Simulation summary

Q: What does hybrid DFT (HSE06) give for Cu2MnTe2 (space group C2/m)?
A: The calculated electronic band gap is 0.97 eV.

Q: What does DFT (r2SCAN) give for Ag3IrO4 (space group P-1)?
A: The maximum magnetic moment on an individual atom is 0.65 μB, the saturation magnetization is 0.00 T, the magnitude of the spin polarization at the Fermi level is 0.0 % and the FM stabilisation energy against the most favourable competing order is -14 meV per magnetic atom.

Task: estimate the HSEsol result for Zr4I5Br3 (space group Cm).
Answer: volume 29.1 Å^3/atom

Task: estimate the PBEsol+DMFT at 600 K, paramagnetic result for lutetium chromite (space group R-3) (double counting: following, kelvin: 600).
Answer: E_g (DMFT, paramagnetic) 3.1 eV, largest long-time local moment (z component, paramagnetic DMFT) 2.9 μB and largest single-axis instantaneous local moment from dynamical mean-field theory 3.07 μB

Task: estimate the r2SCAN+rVV10 result for NaCu2InI6 (space group Pm).
Answer: volume 33.0 Å^3/atom

Task: estimate the DFT (r2SCAN) result for BaZn(CO3)2 (space group P2_12_12_1).
Answer: E_g^dir (r2SCAN starting bands) 5.03 eV

Task: estimate the DFT-PBE result for LuGa(BO3)2 (space group R-3).
Answer: formation energy per atom -2.57 eV/atom

Q: What does hybrid DFT (HSE06) give for lutetium(III) selenide (space group Pbcn)?
A: The calculated minimum direct band gap is 2.70 eV.

Q: What does r2SCAN+rVV10 give for magnesium plumbide (space group Fm-3m)?
A: The mass density is 5.39 g/cm^3, the signed distance to the hull of all other phases (positive above) is -40 meV/atom and the E_coh is 2.40 eV/atom.
As measured, Mg2Pb (Fm-3m) has a density of 5.1 g/cm³ (antifluorite).

Q: What does r2SCAN+U give for Rb3NiO2(O2)2 (space group P1)?
A: The formation energy per atom is -1.06 eV/atom.

Q: What does r2SCAN+U+rVV10 give for CoB2O3F2 (space group Cmc2_1)?
A: The mass density is 3.59 g/cm^3 and the signed distance to the hull of all other phases (positive above) is 10 meV/atom.

Task: estimate the RPBE result for Li5Nd3C2 (space group P4/mmm) (compare: mixture) (remark: 4f levels left out).
Answer: RPBE equilibrium volume 24.02 Å^3/atom and formation energy computed using the RPBE functional -0.039 eV/atom

Q: What does DFT (r2SCAN) give for Y2Au2In (space group P4/mbm)?
A: The mass density is 9.75 g/cm^3, the signed distance to the hull of all other phases (positive above) is -8 meV/atom, the E_coh is 4.41 eV/atom and the DOS(E_F) is 0.64 per eV per atom.

Task: estimate the DFT (r2SCAN) result for HfAs (space group Fm-3m).
Answer: formation energy per atom -1.06 eV/atom

Q: What does hybrid DFT (HSE06) give for lithium iodide (space group R-3)?
A: The volume is 44.3 Å^3/atom.
Measurements on LiI (Fm-3m) find a volume of 27.00 Å³/atom (diffraction).

Q: What does hybrid DFT (HSE06) give for RbSrBr3 (space group Pnma)?
A: The calculated minimum direct band gap is 5.82 eV.

Q: What does DFT (r2SCAN) give for YPd5Au2 (space group P4/mmm)?
A: The formation energy per atom is -0.47 eV/atom.

Task: estimate the hybrid DFT (HSE06) result for Ca5P3H (space group P6_3/mcm).
Answer: calculated electronic band gap 1.33 eV

Task: estimate the DFT (r2SCAN) result for ZrCuB (space group Pmmm).
Answer: shear modulus 72 GPa and Young's modulus 188 GPa

Q: What does DFT (r2SCAN) give for Y6Ir2Al (space group Immm) (no spin)?
A: The volume is 25.8 Å^3/atom.

Q: What does DFT (r2SCAN) give for Ba3W2O9 (space group R-3c)?
A: The bulk modulus is 77 GPa.

Q: What does DFT (r2SCAN) give for Cu2FeSiS4 (space group P-4m2)?
A: The volume is 18.0 Å^3/atom.

Task: estimate the DFT (r2SCAN) result for ordered Cs0.75Li0.25Pb (space group Cmcm).
Answer: formation energy per atom -0.41 eV/atom

Task: estimate the DFT (r2SCAN) result for NaPtTaTe3 (space group P2_1/m).
Answer: net spin moment 0.00 μB/atom